{"formula": "Ti-Mo-Ru compound Ti2MoRu", "sg": "Fm-3m", "xc": "r2SCAN", "atomic volume [Å3/atom]": 15.0}
{"formula": "Sc-Ta compound ScTa5", "sg": "Cmmm", "xc": "PET-OMAD-S (machine-learned potential)", "atomic volume [Å3/atom]": 18.1}
{"formula": "N", "sg": "Cmcm", "case": "ε_[010] = +3%, uniaxial", "xc": "r2SCAN+D3(BJ)", "remark": "doubtful: two programs disagree under rev-vdW-DF2", "atomic volume [Å3/atom]": 19.8}
{"formula": "TiRhAs", "sg": "P-62m", "xc": "HSE06", "atomic volume [Å3/atom]": 14.8, "lab value": "TiRhAs (Pnma): volume = 14.88 Å³/atom (diffraction)"}
{"formula": "Ca-Hf-Pt compound CaHf2Pt2", "sg": "I4/mmm", "xc": "HSEsol", "atomic volume [Å3/atom]": 22.2}
{"formula": "Ga3BP4", "sg": "P-4m2", "case": "biaxial ε_∥ = +1.5%, (001) plane", "xc": "MACE-MPA-0+D3(BJ) (machine-learned potential)", "atomic volume [Å3/atom]": 18.0}
{"formula": "ruthenium boride (RuB)", "sg": "Immm", "xc": "r2SCAN", "atomic volume [Å3/atom]": 10.3}
{"formula": "indium gallium arsenide (In4GaAs5)", "sg": "Imm2", "case": "ε_[100] = -3%, uniaxial", "xc": "PBEsol", "atomic volume [Å3/atom]": 26.6}
{"formula": "AuCs5O2Se", "sg": "P4/mmm", "xc": "LDA", "atomic volume [Å3/atom]": 33.7}
{"formula": "francium platinum chloride (FrPtCl6)", "sg": "R-3m", "xc": "r2SCAN-L", "atomic volume [Å3/atom]": 29.8}
{"formula": "Hf-Pt-Zn-Hg compound Hf4Pt4Zn3Hg", "sg": "P-1", "xc": "r2SCAN", "atomic volume [Å3/atom]": 17.5}
{"formula": "Ni-Ag-Sn compound NiAgSn", "sg": "I4/mmm", "xc": "r2SCAN", "atomic volume [Å3/atom]": 17.5}
{"formula": "tin carbide (Sn3C5)", "sg": "P-43m", "xc": "LDA", "atomic volume [Å3/atom]": 12.3}
{"formula": "CdMg3S3Se", "sg": "R3m", "xc": "r2SCAN", "atomic volume [Å3/atom]": 24.2}
{"formula": "Cd-La-Au-Ga compound CdLaAuGa", "sg": "F-43m", "xc": "r2SCAN", "atomic volume [Å3/atom]": 22.8}
{"formula": "IrPt3Rh4", "sg": "R-3m", "xc": "LDA", "atomic volume [Å3/atom]": 13.9}